DFT results

The V(Al)⁰ defect (next to 8 Al, 2 Ta and 2 Ti) in orthorhombic TiTaNbAl₉ (space group Fmm2) (36-atom simulation cell, with respect to the elemental phases) was studied in r2SCAN, where its E_f equals 2.81 eV. Within PBEsol, the (100) face of orthorhombic CdHgZnTe₃ (space group Imm2) (9.0 Å thick film) is found to have an ionisation energy of 5.06 eV. Within PBE, the (010) face of orthorhombic WTa₃O₈ (space group Cmmm) (3.5 Å thick film) is found to have a mean nearest-neighbor separation of 1.977 Å, a z_max − z_min of the slab's atomic positions of 2.607 Å and a shortest interatomic contact of 1.905 Å. Within PBE, the (100) face of orthorhombic TiNbO₄ (space group Cmmm) (9.9 Å thick film) is found to have an E_vac − EF of 4.93 eV. Within PBEsol, the (101) face of tetragonal CdIn₂Se₄ (cadmium indium selenide) (space group I4̄2m) (5.2 Å thick film) is found to have an electron affinity (EA) of 4.87 eV. The (112̄0) face of hexagonal Mg₂Cl₃Br (space group P6̄m2) (4.3 Å thick film) was studied in HSE03, where its electron affinity (EA) equals 3.11 eV. A sheet of Mo4Se5STe2 was studied in r2SCAN, where its mean nearest-neighbor separation equals 2.529 Å, its thickness excluding van der Waals radii equals 3.849 Å, its unit-cell edge length a equals 3.361 Å, its lattice constant b equals 11.60 Å, its mean bond length at the S site for 3-fold coordination equals 2.413 Å and its mean bond length at the Se site for 3-fold coordination equals 2.536 Å. The (11-20) surface of Cd2AsBr (space group P3m1) (6.7 Å film) was studied in HSE06, where its calculated energy band gap equals 1.85 eV. rhombohedral BiSbSe₃ (space group R3m) was studied in PET-OMAD-S+D3(BJ) (machine-learned potential), where its elastic stiffness c44 equals 41.83 GPa. hexagonal CrNi₃ (space group P6̄m2) was studied in PBEsol, where its unit-cell edge length a equals 2.467 Å, its lattice parameter c equals 8.004 Å, its volumetric mass density equals 8.981 g/cm^3, its mean nearest-neighbor separation equals 2.441 Å and its shortest interatomic contact equals 2.433 Å. The (010) surface of delta-CsPbI3 (space group Pnma) (9.5 Å film) was studied in r2SCAN, where its calculated energy band gap equals 3.10 eV. The (112̄0) face of trigonal Sn₄C₃Ge (space group P3m1) (9.4 Å thick film) was studied in PBEsol (remark: doubtful: the gap is so narrow that the bands may be crossed or inverted), where its calculated minimum direct band gap equals 0.109 eV. Within r2SCAN, trigonal ZrNb₃Si₂C₆ (space group P3m1) is found to have a unit-cell edge length a of 3.310 Å and a lattice parameter c of 16.79 Å. A sheet of Bi₂Sb₄Se₆Te₃ was studied in HSE06@PBE, where its ionisation energy equals 5.88 eV. Within r2SCAN+rVV10, MnIrSi (space group Pnma) is found to have a net spin moment of 1.23 Bohr magnetons per atom. Within rev-vdW-DF2, the Br(Se) defect (next to 2 Nb and 1 W) in triclinic NbWS₃Se (space group P1) (1 in every 4 substituted) (remark: doubtful: it includes the strain energy of another functional's geometry) is found to have an energy of substitution of -0.58 eV. Within PBE, a neutral O vacancy (site 2 of 3) in Mg4ZnO5 (space group R-3m) (40-atom cell, from the pure elements) is found to have an E_f of 6.65 eV. Within PBEsol, trigonal Sc₆Ga₂BAl₃N₁₂ (space group P31m) is found to have an atomic volume of 12.0 Å3/atom. Experimentally, SnO2 (P42/mnm) has an electron affinity of 4.8 eV. The (001) face of rutile tin dioxide (space group P4₂/mnm) (9.7 Å thick film) was studied in r2SCAN+D3(BJ), where its electron affinity (EA) equals 5.57 eV. Within LDA, the As(S) defect (site 2 of 3) in trigonal Hf₄S₇Se (space group P3m1) (1 in every 21 substituted) (remark: doubtful: it includes the strain energy of another functional's geometry) is found to have an energy of substitution of 2.79 eV. In the lab, the (110) surface of GaP (F-43m) shows an ionisation energy of 5.95 eV ((110) face). The (110) surface of zinc-blende GaP (space group F-43m) (5.8 Å film) was studied in HSE06@PBE, where its ionisation energy equals 5.81 eV. Within PBEsol, the (110) surface of FeNiB (space group Fmmm) (3.6 Å film) is found to have a mean nearest-neighbor separation of 1.968 Å, a z_max − z_min of the slab's atomic positions of 2.557 Å and a shortest interatomic contact of 1.831 Å. In experiments on SnSe2 (P-3m1), the electron affinity is 5.18 eV (n-type). Within LDA, a sheet of CdI2-type tin diselenide (1-layer) is found to have an electron affinity (EA) of 5.39 eV. A sheet of rhombohedral B₂O₃ (boron trioxide) (space group R3̄c) (1-layer) was studied in rev-vdW-DF2, where its electron affinity (EA) equals 1.96 eV.